First-principles data

Ga2AlB3N6 [P-6, hexagonal] / r2SCAN+rVV10 (remark: doubtful) / reciprocal of the direction-averaged inverse hole effective mass 2.772 mₑ
AlTaO4 [P-4m2] / rSCAN (remark: doubtful: it includes the strain energy of another functional's geometry) / enthalpy of formation -3.0 eV/atom
Sc2O2Se [I-4m2] / SevenNet-0 (machine-learned potential) / mean atomic volume 17 Å3/atom
ordered W0.5Mo0.5S1.5Se0.5 [P3m1, trigonal], +3% [1-100] uniaxial strain / PET-OMat-S+D3(BJ) (machine-learned potential) / mean atomic volume 18 Å3/atom
HfSiC2 [P63mc] / SevenNet-0 (machine-learned potential) / shear modulus (VRH average) 68.29 GPa / E_Hill 183.2 GPa / second-order elastic constant C11 313.1 GPa / second-order elastic constant C12 146.3 GPa / second-order elastic constant C13 145.7 GPa / second-order elastic constant C33 244.4 GPa
ordered Mg0.5Zn0.5O [P3m1, trigonal], -1% [0001] uniaxial strain / DFT-PBE (remark: without LO-TO splitting) / highest Γ-point phonon frequency 517 cm^-1
PbSiAs2 [R3m, rhombohedral] / DFT-PBEsol / average DOS within approximately ±0.2 eV of the Fermi level 0.453 states/eV per atom / average electron speed at the Fermi level 6.611 10⁵ m/s
AgInBi2 [Immm, orthorhombic] / AM05 / mean atomic volume 28 Å3/atom
ordered TlSn0.5Ge0.5Cl3 [Pm, monoclinic] / AM05 / mean atomic volume 29 Å3/atom
Mg2CrMn2O8 [Pmn21] / DFT-r2SCAN / largest local magnetic moment (spin contribution) 2.920 μ_B
ordered Zr0.5Ti0.5Si2 [Amm2, orthorhombic] / MACE-MPA-0 (machine-learned potential) / mean atomic volume 16 Å3/atom
ordered CdScIn0.5Ga0.5O4 [C2/m, monoclinic], -3% isotropic strain within the (010) plane / SCAN / computed lowest direct band-gap energy E_dir 2.226 eV
Mg2NCl [R-3m, rhombohedral], +4.5% shear deformation between [11-20] and [1-100] / GLLB-SC / computed energy gap 4.7 eV
ordered In0.25Ga0.75S [P3m1, trigonal] / r2SCAN+rVV10 / computed energy gap 1.7 eV
Sc2Ge2Te5 [P-3m1, trigonal], -3% isotropic strain within the (0001) plane / B3LYP / computed energy gap 1.2 eV
B2 LaMg [Pm-3m, cubic] / DFT-r2SCAN / mean atomic volume 32 Å3/atom; vs expt.: volume 31.05 Å³/atom (diffraction)
ordered InP0.5As0.5 [P-4m2, tetragonal], at 1 gigapascals / GFN1-xTB (tight binding) / wavenumber of the lowest-lying optical phonon at the Brillouin zone centre (negative if imaginary) 25.47 cm^-1
IrPt [Cmmm, orthorhombic] / DFT (LDA) (remark: doubtful: it includes the strain energy of another functional's geometry) / enthalpy of formation 0.2 eV/atom
Ti3P-type Ta3Si, +1.6% [001] uniaxial strain / DFT-r2SCAN / mean lateral strain ε_lat -0.465 %
LiF, +0.5% isotropic strain within the (001) plane / DFT-PBE (remark: without LO-TO splitting) / highest Γ-point phonon frequency 285 cm^-1; vs expt.: unstrained LiF (Fm-3m): highest zone-centre phonon 305.2 cm⁻¹
CdSnS3, 2D sheet, under an in-plane biaxial strain of -0.75% / DFT-PBEsol / mean nearest-neighbor separation 2.541 Å / out-of-plane distance between the outermost atoms 6.225 Å / minimum first-shell coordination distance d_min of Sn 2.591 Å / d_max from Sn to its first coordination shell 2.656 Å
TaMoSe4 [P-6m2], +1.2% biaxial strain in the (0001) plane / DFT (LDA) / computed energy gap 0.0 eV
ordered InP0.375As0.625 [Pm, monoclinic], ordered, space group Pm, 46% unlike pairs / SevenNet-0 (machine-learned potential) / shear modulus (VRH average) 20.16 GPa / E_Hill 52.88 GPa / E_rel (reference: Amm2 ordering, 42% unlike pairs) -0.424 meV/atom / Poisson's ratio from the Hill-averaged bulk and shear moduli 0.311 / empirically estimated Vickers hardness 3.045 GPa / longitudinal wave speed c_L in a polycrystal 3.799 km s⁻¹
ScSbSe2Te [R3m] / PBE+D3(BJ) / computed energy gap 1.0 eV